Q: What does MS2 give for a sheet of ordered In0.5Ga0.5S0.5Se0.5 (under an in-plane biaxial strain of +1%)?
A: The effective mass of electrons is 0.22 m_0.

Q: What does PBE+U give for In3O6Sc (space group R3) (in the In3GaO6 lattice)?
A: The effective mass of electrons is 0.29 m_0.

Task: estimate the GGA-PBE result for a sheet of ordered W0.5Mo0.5S2 (uniaxial ε = -0.75% along the shortest lattice translation).
Answer: effective mass of electrons 0.41 m_0

Q: What does GGA-PBEsol give for novgorodovaite (CaCH2O3Cl) (remark: doubtful)?
A: The effective mass of electrons is 3.60 m_0.

Q: What does GGA-PBE give for defect chalcopyrite CdGa2Se4 (+1.5% biaxial strain in (110), no Poisson relaxation)?
A: The effective mass of electrons is 0.14 m_0.
Experiment gives unstrained CdGa2Se4 (I-4) an electron mass of 0.14 m_e (single crystal, 13 K, analysis of measured exciton spectra).

Task: estimate the GGA-PBE result for Li2MgO8P2Pb (space group P-3) (in the Li2BaMgP2O8 lattice) (remark: doubtful).
Answer: effective mass of electrons 0.73 m_0

Q: What does LAK give for O5SbTa (space group I4mm) (at p = 10 GPa)?
A: The effective mass of electrons is 0.90 m_0.

Q: What does WC give for Ge2Sc2S2Te3 (space group Cm) (at 6 GPa) (remark: doubtful: the gap is so narrow that the bands may be inverted)?
A: The effective mass of electrons is 0.43 m_0.

Q: What does GGA-PBE give for GeSn5O6 (space group Cm) (on the lattice of CdSn5O6)?
A: The effective mass of electrons is 0.54 m_0.

Q: What does GFN1-xTB (tight binding) give for SiGe3C4 (space group P-43m) (+2% uniaxial strain along [001])?
A: The effective mass of electrons is 0.53 m_0.

Task: estimate the GGA-PBEsol result for 3R β-CuCNS (space group R3m).
Answer: effective mass of electrons 1.37 m_0

Q: What does GGA-PBEsol give for AlIn3P4 (space group P-43m) (+2% uniaxial strain along [110])?
A: The effective mass of electrons is 0.10 m_0.

Q: What does WC give for BiO3Sc (space group R3c)?
A: The effective mass of electrons is 0.70 m_0.

Task: estimate the r²SCAN result for BaSnF6 (space group R-3) (+1.5% biaxial strain in the (0001) plane).
Answer: effective mass of electrons 0.64 m_0

Q: What does DFT-LDA give for Ge2Sc2Te5 (space group P-3m1)?
A: The effective mass of electrons is 0.44 m_0.

Q: What does PBE+U give for ordered SnZr0.5Ti0.5O3 (space group P4/mmm)?
A: The effective mass of electrons is 0.23 m_0.

Q: What does GLLB-SC give for AlGaN3Sc (space group P3m1) ([1-100]–[11-20] shear strain: +3.6%)?
A: The effective mass of electrons is 0.54 m_0.

Q: What does DFT-LDA give for Ge2SbScTe5 (space group P3m1) ([11-20]–[0001] shear strain: +2.25%)?
A: The effective mass of electrons is 0.40 m_0.

Q: What does GGA-PBE give for BaO3Ti (space group C2221) (ε_[001] = +0.5%, uniaxial)?
A: The effective mass of electrons is 0.85 m_0.
In the lab, BaO3Ti (P4mm) shows an electron mass of 6.5 m_e (n-type).

Task: estimate the GGA-PBE result for GaInO3 (space group R-3).
Answer: effective mass of electrons 0.17 m_0

Task: estimate the r²SCAN result for O5Ta2 (space group Cmmm) (ε_[100] = +1.5%, uniaxial) (remark: doubtful).
Answer: effective mass of electrons 0.44 m_0

Task: estimate the GLLB-SC result for rock-salt SeSr ((001) in-plane biaxial strain of +2%) (remark: doubtful).
Answer: effective mass of electrons 0.42 m_0

Task: estimate the optB88-vdW result for karrooite (MgO5Ti2) (space group Cmcm) ((100) in-plane biaxial strain of +2%) (remark: doubtful).
Answer: effective mass of electrons 1.85 m_0

Q: What does DFT-LDA give for ordered SnS0.6Se1.4 (space group Cm) ((010) in-plane biaxial strain of +2.4%)?
A: The effective mass of electrons is 0.33 m_0.

Q: What does GGA-PBE give for ordered Sn0.2Si0.8C (space group R3m) (under uniaxial strain of +1.6% in the [0001] direction, other dimensions fixed)?
A: The effective mass of electrons is 0.34 m_0.

Q: What does GGA-PBEsol give for rock-salt BaSe (at p = 0.5 GPa)?
A: The effective mass of electrons is 0.39 m_0.

Q: What does r²SCAN+rVV10 give for Ba3O9Ti2Zr (space group Pmm2) (at p = 1.5 GPa)?
A: The effective mass of electrons is 0.81 m_0.

Q: What does GGA-PBE give for Br2Pb (space group P42/mnm) ((001) in-plane biaxial strain of +0.5%)?
A: The effective mass of electrons is 0.31 m_0.

Q: What does GGA-PBE give for As2CsF12Tl (space group P-1) ((001) in-plane biaxial strain of -3.6%)?
A: The effective mass of electrons is 1.02 m_0.

Q: What does PW91 give for Ba3HfO9Ti2 (space group Pmm2)?
A: The effective mass of electrons is 0.76 m_0.

Q: What does GGA-PBEsol give for ScAlN2 (space group P4/mmm)?
A: The effective mass of electrons is 0.21 m_0.

Task: estimate the WC result for 8H-SZn (space group P63mc).
Answer: effective mass of electrons 0.17 m_0
When SZn (phase not stated) is measured, the electron mass is 0.28 m_e (300 K).